Computed values

Formula & Symmetry & measured & Theory & Cell volume per atom [A^3/atom] \\
\hline
lanthanum ruthenium platinum arsenide (La2RuPt3As4) & P-4m2 & - & DFT (r2SCAN) & 19 \\
strontium lanthanum fluoride (SrLa2F8) & Cm & - & DFT (r2SCAN) & 15 \\
sodium platinum scandium oxide (Na4PtSc3O8) & C2/m & - & DFT (r2SCAN) & 12 \\
TlGaP2S7 & C2 & - & DFT (r2SCAN) & 24 \\
SrYbZn2O2S2 & P3m1 & - & DFT (r2SCAN) & 18 \\
thorium ruthenium osmium germanide (ThRuOsGe2) & I-4m2 & - & DFT (r2SCAN) & 18 \\
SrIrBN & P4/nmm & - & DFT (r2SCAN) & 14 \\
intermetallic Sr3ZnAl3 & C2/m & - & DFT (r2SCAN) & 29 \\
Gd4Ni11In20 & C2/m & - & DFT (r2SCAN) & 19 \\
intermetallic V2Rh3Pt3 & P-6m2 & - & DFT (r2SCAN) & 14 \\
Ca3LaP2N & Immm & - & DFT (r2SCAN) & 24 \\
Na4HF3 & Pm-3m & - & DFT (r2SCAN) & 12 \\
intermetallic AuSn & Cmcm & AuSn (P63/mmc): volume = 22.35 Å³/atom (diffraction) & DFT (r2SCAN) & 22 \\
Ti4AgIn3 & I4/mmm & - & DFT (r2SCAN) & 19 \\
intermetallic BaZnGa6 & P4/mmm & - & DFT (r2SCAN) & 21 \\
sodium gadolinium tantalum oxide (NaGd2TaO6) & P21/c & - & DFT (r2SCAN) & 13 \\
intermetallic La3Mg2Ag3In & Amm2 & - & DFT (r2SCAN) & 26 \\
ZnNiMnO(PO4)2 & Pnma & - & r2SCAN+U & 11 \\
indium niobium chloride (In2NbCl6) & P21/c & - & r2SCAN+rVV10 & 27 \\
barium zinc manganese telluride (BaZnMnTe3) & Cmcm & - & r2SCAN+rVV10 & 30 \\
Na2MnTi2Te6 & C2/m & - & r2SCAN+rVV10 & 28 \\
intermetallic CeMg5Ru2 & P42/ncm & - & DFT (r2SCAN) & 21 \\
intermetallic Li2Mg6Pd & P-3m1 & - & DFT (r2SCAN) & 19 \\
MnNi5Rh2 & Pbam & - & DFT (r2SCAN) & 12 \\